Computed values

Calculations on CuCo (space group P3m1) ((0001)-plane biaxial strain: +0.5%) with PBE yield an out-of-plane strain normal to (0001) of -0.298 %.
Calculations on boron phosphide (space group P-6m2) ((0001)-plane biaxial strain: -2%) with LDA yield a lowest Γ-point phonon frequency excluding acoustic modes (imaginary reported as negative) of 40.85 cm^-1.
Calculations on Ti2W2SeSTe6 (space group Pm) ((001)-plane biaxial strain: +1.5%) with MS2 yield a DOS within ~0.4 eV of EF of 0.337 states/eV per atom.
Calculations on PtPd5 (space group Pmmm) with EAM (force field) yield a lowest Γ-point phonon frequency excluding acoustic modes (imaginary reported as negative) of 60.55 cm^-1.
With PBE, we obtain for Ag2TaNbO6 (space group R3) (+1% biaxial strain in the (0001) plane) a strain energy per atom of 1.466 meV atom⁻¹ and a mean in-plane stress σ∥ (positive = tensile) of 2.071 GPa.
Calculations on YGaN2 (space group R-3m) with PBEsol yield a static relative permittivity of 51.
With PBEsol, we obtain for Sc4Y3N7 (space group C2/m) (on the lattice of Sc4In3N7) a DOS within ~0.4 eV of EF of 0.053 states/eV per atom.
Calculations on NbTaO4 (space group P21/c) with SevenNet-l3i5 (machine-learned potential) yield a bulk modulus K of 230 GPa.
Calculations on AlGaIn2N4 (space group Pm) (-1% [010] uniaxial strain) with PBEsol yield an electron effective mass of 0.10 m0.
Calculations on anti-CdI2-type silver subfluoride with SevenNet-0 (machine-learned potential) yield a cell volume per atom of 16 Å³ per atom. As measured, Ag2F (P-3m1) has a volume of 14.56 Å³/atom (diffraction).
With revPBE, we obtain for AuPt (space group P-6m2) ((0001)-plane biaxial strain: +0.75%) (remark: without LO-TO splitting) an ω_max(Γ) of 160 cm^-1.
Calculations on PbBi2Te4 (space group I-4m2) with PET-OMAD-S (machine-learned potential) yield a lowest Γ-point phonon frequency excluding acoustic modes (imaginary reported as negative) of -65.32 cm^-1.
With PET-OMat-S (machine-learned potential), we obtain for LiAsCr4O8 (space group I-4m2) ((001)-plane biaxial strain: -1%) (remark: doubtful) a strain energy per atom of 1.457 meV atom⁻¹ and a mean in-plane stress σ∥ (positive = tensile) of -1.991 GPa.
With PBE+D3(BJ), we obtain for MoWS3Se (space group Cm) (+2.25% shear, axes [001] and [010]) a computed E_gap of 0.8 eV.
With PBEsol, we obtain for Be2ZnCdO4 (space group Pm) (-1.5% uniaxial strain along [100]) (remark: doubtful) a harmonic mean of the directional hole effective masses of 1.030 m0.
With GW (G0W0@LDA), we obtain for NaKH2S2 (space group Pm) ((001)-plane biaxial strain: -0.5%) a computed smallest direct gap of 4.936 eV.
With PBEsol, we obtain for InSc2 (space group P63/mmc) ((11-20)-plane biaxial strain: +1%) a DOS within ~0.2 eV of EF of 1.376 states/eV per atom, a strain energy per atom of 1.775 meV atom⁻¹ and a mean in-plane stress σ∥ (positive = tensile) of 1.257 GPa.
With HSE06, we obtain for wurtzite CuCl (space group P63mc) a computed E_gap of 2.4 eV. As measured, CuCl (F-43m) has a band gap of 3.39 eV (low temperature, exciton energy plus binding energy, exciton spectroscopy).
Calculations on SnMg4GeSi2N8 (space group P1) (+2% [001] uniaxial strain) with HSE06+D3(BJ) yield a computed smallest direct gap of 4.123 eV.
Calculations on titanium disilicide (space group Fm-3m) with PBEsol yield a mass density of 3.406 g/cc, an avg. NN distance rNN of 2.544 angstrom, a lattice constant a of 5.876 angstrom and a mean bond length between the Ti site and its 8 nearest neighbours of 2.544 angstrom. Experiment gives TiSi2 (orthorhombic, Fddd) a density of 4.15 g/cm³ (theoretical density).
With MACE-MPA-0 (machine-learned potential), we obtain for In2ScGaO6 (space group P-6m2) a formation energy per atom of -2.3 eV per atom.
Calculations on rocksalt tin monosulfide (space group Fm-3m) with PBEsol yield a G_Hill of 33.69 GPa, an E_VRH of 85.63 GPa, an elastic tensor component C11 of 157.2 GPa, an elastic tensor component C12 of 14.78 GPa, an elastic tensor component C44 of 19.35 GPa and a Poisson's ratio (Hill) of 0.271. When SnS (Pnma) is measured, the shear modulus is 23.11 GPa (polycrystal, 97% dense, ultrasonic speeds), the Young's modulus is 39.6 GPa (ultrasonic pulse echo) and the Poisson's ratio is 0.251 (polycrystal, 97% dense, ultrasonic longitudinal and transverse speeds).
With LDA (VWN), we obtain for MoCo2 (space group Fd-3m) a total magnetic moment per atom of 0.2 Bohr magnetons per atom.
With PET-OMat-S (machine-learned potential), we obtain for Mn2Sc2N3Cl3 (space group P-6m2) a bulk modulus K of 52 GPa.
With PET-OMat-S (machine-learned potential), we obtain for Pb7S4Se3 (space group R-3m) a formation energy per atom of -0.6 eV per atom.
Calculations on β-gallium selenide (space group P63/mmc) ((0001)-plane biaxial strain: -1%) with SevenNet-l3i5+D3(BJ) (machine-learned potential) yield a strain energy per atom of 1.771 meV atom⁻¹ and a mean in-plane stress σ∥ (positive = tensile) of -1.180 GPa.
Calculations on PbNi6O8 (space group I4/m) with PBE+U yield a lattice constant a of 6.698 angstrom and a lattice constant c of 9.417 angstrom.
With LDA, we obtain for RuAl (space group P213) (on the lattice of RuSi) a lowest Γ-point phonon frequency excluding acoustic modes (imaginary reported as negative) of 127.2 cm^-1.
Calculations on Bi2LiKO6 (space group R32) with revTPSS (remark: doubtful: it includes the strain energy of another functional's geometry) yield a formation energy per atom of -1.1 eV per atom.
Calculations on BiSbTe3 (space group Pmc21) ((001)-plane biaxial strain: +0.8%) with HSE06@PBE yield a computed smallest direct gap of 0.732 eV.
With PBE, we obtain for willemite-II Si3N4 (space group I-43d) (+1.12% shear strain between [001] and [110]) (remark: doubtful) an electron effective mass of 0.73 m0. When Si3N4 (amorphous) is measured, the electron mass is 0.5 m_e (film, approximate value).
With HSE06@PBE, we obtain for ZnCdCaS3 (space group P3m1) a computed smallest direct gap of 2.463 eV.